DFT results

compound	space group	system	observed	theory	result
Cr2Au	I4/mmm	-	-	SevenNet-l3i5 (machine-learned potential)	heat of formation 0.1 eV per atom
hexagonal MnCoGe	-	+1.6% biaxial strain in the (0001) plane	-	SevenNet-l3i5 (machine-learned potential)	mean atomic volume 13 Å^3/atom
BaS2	C2/c	-	BaS2 (C2/c): band gap 2.72 eV (nanostructure, diffuse reflectance)	B3LYP	computed band gap 3.1 eV
CaF2	P42/mnm	+3.6% biaxial strain in the (001) plane	-	PET-MAD-S 1.6+D3(BJ) (machine-learned potential)	elastic strain energy 12.97 meV/atom; direction-averaged in-plane stress σip (positive for tension) 3.540 GPa
tetragonal MgPbO2 (magnesium lead oxide)	P4/nmm, tetragonal	-	-	DFT-PBE	computed minimum vertical band gap 1.850 eV
orthorhombic Nd-Ga compound NdGa	Cmcm, orthorhombic	+1% biaxial strain in the (010) plane	-	DFT-PBE	mean density of states in a window of roughly ±0.2 eV centred on EF 2.488 states/eV per atom; Fermi-surface average of vF 1.145 10⁵ m/s; spin polarisation in the vicinity of the Fermi level 52.84 %; highest spin moment of any atom 3.149 μ_B; elastic strain energy 0.960 meV/atom; direction-averaged in-plane stress σip (positive for tension) 0.641 GPa
TaPt3S2Se6	Pm	+1% biaxial strain in the (010) plane	-	PBE+D3(BJ)	longest Se–neighbour distance in the first coordination sphere 3.130 Å; strain perpendicular to the (010) plane -0.444 %
monoclinic ZrO2	P21/c	+2% biaxial strain in the (001) plane	-	PET-OMat-S (machine-learned potential)	elastic strain energy 10.33 meV/atom; direction-averaged in-plane stress σip (positive for tension) 6.778 GPa
hexagonal Ni-Sn-Bi compound Ni2SnBi	P-6m2, hexagonal	at 16 GPa	-	DFT-r2SCAN	mean density of states in a window of roughly ±0.4 eV centred on EF 0.445 states/eV per atom
hexagonal ZrBeSi (zirconium beryllium silicide)	P6_3/mmc, hexagonal	+0.75% biaxial strain in the (10-10) plane	unstrained ZrBeSi (filled NiAs type, P63/mmc): a = 3.71, c = 7.19 Å (X-ray diffraction), density 4.95 g/cm³ (X-ray diffraction)	DFT-r2SCAN	cell length c 7.304 Å; theoretical density 4.832 g/cm^3; average nearest-neighbor distance ⟨dNN⟩ 2.372 Å; min. Zr–1NN distance 2.810 Å; longest Zr–neighbour distance in the first coordination sphere 2.833 Å; strain perpendicular to the (10-10) plane -0.351 %
rhombohedral AlB12C2	R-3m, rhombohedral	-	-	DFT-r2SCAN	mean density of states in a window of roughly ±0.4 eV centred on EF 0.131 states/eV per atom
trigonal GeSSe	P3m1, trigonal	-	-	PET-MAD-S 1.6+D3(BJ) (machine-learned potential)	Voigt–Reuss–Hill shear modulus 19.74 GPa; VRH Young's modulus 50.85 GPa; elastic tensor component C11 128.6 GPa; elastic tensor component C12 56.28 GPa; elastic tensor component C13 12.01 GPa; elastic tensor component C33 34.44 GPa
AgHg2GaS4	Pmn21	-	-	SCAN	orientationally averaged effective hole mass (harmonic average) 0.228 m₀
tetragonal Sr2TiRuO6 (strontium titanium ruthenium oxide)	I4/m, tetragonal	+1.5% uniaxial strain along [001]	-	DFT-PBEsol	magnetization M 0.2 μB/atom
Hf2Ta3NbC6	Pm	-3% biaxial strain in the (001) plane, other dimensions held	-	DFT-PBEsol	mean density of states in a window of roughly ±0.4 eV centred on EF 0.275 states/eV per atom; elastic strain energy 50.39 meV/atom; direction-averaged in-plane stress σip (positive for tension) -25.23 GPa
trigonal PbGe2SnTe5	P3m1, trigonal	P3m1 order with 30% unlike pairs	-	rev-vdW-DF2	mean atomic volume 30 Å^3/atom